r²SCAN+rVV10 gives PdTe (#166) a volume of 22.6 A^3/atom. As measured, PdTe (P63/mmc) has a volume of 21.17 Å³/atom (diffraction).
B3PW91 predicts that Gd₃KNa₂S₆ (#12) has a magnetization M of 1.75 μB/atom.
MACE-MPA-0 (machine-learned potential) predicts that YCuMnGe₂ (#119) (under uniaxial strain of -0.75% in the [110] direction) has a volume of 17.4 A^3/atom.
r²SCAN+D3(BJ) predicts that NaCa₂SbO (#123) has an electron band mass of 0.19 mₑ.
r²SCAN predicts that Ba₂CeRuO₆ (#225) has a magnetization M of 0.20 μB/atom.
r²SCAN+D3(BJ)-ATM predicts that Y₄Te₃Se₂S₂ (#5) has a theoretical E_g of 1.74 eV.
HSE predicts that In₂AlP₂Sb (#156) has a minimum optical phonon frequency ω_min at the Γ point (imaginary modes negative) of 42.61 cm^-1.
PBEsol0 predicts that VFeSb (#216) (under uniaxial strain of +1.5% in the [001] direction) has a theoretical E_g of 2.00 eV.
r²SCAN predicts that Cs₂CaZn₂Se₃S (#8) has a theoretical direct band gap of 2.511 eV.
GGA-PBEsol gives CrB-type YGe (+1.6% biaxial strain parallel to (001), zero out-of-plane strain) a density of states within about 0.2 eV of the Fermi energy of 0.494 states/eV per atom, an average electron speed at the Fermi level of 4.618 10⁵ m/s, an energy difference ΔE with respect to the unstrained lattice of 7.193 meV per atom and an average in-plane stress (σ_xx + σ_yy)/2 (tensile > 0) of 3.161 GPa.
GGA-PBEsol gives Ca₂In₂O₅ (#121) a harmonic average of the effective mass of holes over crystal directions of 1.713 mₑ, a G_VRH of 34.08 GPa, a Hill-averaged Young's modulus of 92.69 GPa, an elastic stiffness constant C11 of 121.9 GPa and an elastic stiffness constant C12 of 88.82 GPa.
rVV10 gives ordered PtS₀.₇₅Se₁.₂₅ (#156) (+1% (0001) biaxial strain) a volume of 20.8 A^3/atom.
GGA-PBEsol predicts that GaPOS3 (P1) (+1.2% uniaxial strain along [001]) has a volume of 20.7 A^3/atom.
PET-MAD-S 1.6 (machine-learned potential) gives ordered RbCl₀.₂₅Br₀.₇₅ (#221) a volume of 40.4 A^3/atom.
HISS gives Fe₈B₃C (#89) a theoretical E_g of 0.00 eV.
rVV10 predicts that ordered In₀.₅Ga₀.₅S₀.₇₅Se₀.₂₅ (#160) (-1% (0001) biaxial strain) has an energy difference ΔE with respect to the unstrained lattice of 1.535 meV per atom and an average in-plane stress (σ_xx + σ_yy)/2 (tensile > 0) of -0.973 GPa.
vdW-DF2 predicts that ordered AlP₀.₂As₀.₄Sb₀.₄ (#44) has an electron band mass of 0.16 mₑ.
PET-MAD-S 1.6 (machine-learned potential) predicts that Ga2Al2PSb3 (P3m1) has a formation energy per atom of -0.29 eV atom⁻¹.
r²SCAN gives Sc₂SrSnO₆ (#146) a volume of 12.9 A^3/atom.
r²SCAN+SOC predicts that W2B (I4/mcm) (+1.5% uniaxial strain along [100]) has a volume of 12.3 A^3/atom. Experiment gives unstrained W2B (I4/mcm) a volume of 12.26 Å³/atom (diffraction).
r²SCAN predicts that NaTl₂InBr₄ (#10) (remark: without LO-TO splitting) has a top zone-centre optical mode of 118 cm^-1.
WC gives Nb₂SnS₃Se₃ (#156) a density of states within about 0.2 eV of the Fermi energy of 0.493 states/eV per atom.
TASK predicts that SnSi2Ge2 (Cm) has a harmonic average of the effective mass of holes over crystal directions of 0.135 mₑ.
rVV10 gives AsSeCl (#156) a theoretical E_g of 0.95 eV.
r²SCAN predicts that LiIO₃ (#173) (under 2.5 GPa pressure) has a κ_l,avg (300 K) of 3.408 W/(m K), a 300 K lattice thermal conductivity (LTC) transverse to the c axis of 3.153 W/(m K), a lattice contribution to the c-axis thermal conductivity at 300 K of 3.917 W/(m K) and an average lattice thermal conductivity of the isotopically pure crystal at 300 K of 3.414 W/(m K). When LiIO3 (P63) at ambient pressure is measured, the thermal conductivity is 1.27 W/(m K) (in the basal plane, 300 K) and the thermal conductivity is 0.65 W/(m K) (along c, 300 K).
r²SCAN predicts that Sn₂SiGe₃ (#156) has a volume of 26.3 A^3/atom.
GGA-PBEsol predicts that pyrite-type SiN₂ (under uniaxial strain of -1% in the [111] direction) (remark: without LO-TO splitting) has a top zone-centre optical mode of 1039 cm^-1.
GGA-PBEsol gives CaGeS₂ (#6) a formation energy per atom of -1.26 eV atom⁻¹.
GGA-PBEsol predicts that alpha-MoB₂ has a volume of 8.6 A^3/atom. As measured, it has a volume of 8.14 Å³/atom (diffraction).
GGA-PBEsol predicts that AuAs (#139) has a theoretical E_g of 0.00 eV.
MACE-MPA-0 (machine-learned potential) predicts that NaZn₂AlS₄ (#121) has a G_VRH of 20.28 GPa, a Hill-averaged Young's modulus of 54.41 GPa, an elastic stiffness constant C11 of 81.26 GPa, an elastic stiffness constant C12 of 47.71 GPa, an elastic stiffness constant C13 of 50.00 GPa and an elastic stiffness constant C33 of 62.02 GPa.
HSE gives AuAg₂ (#12) a volume of 17.6 A^3/atom.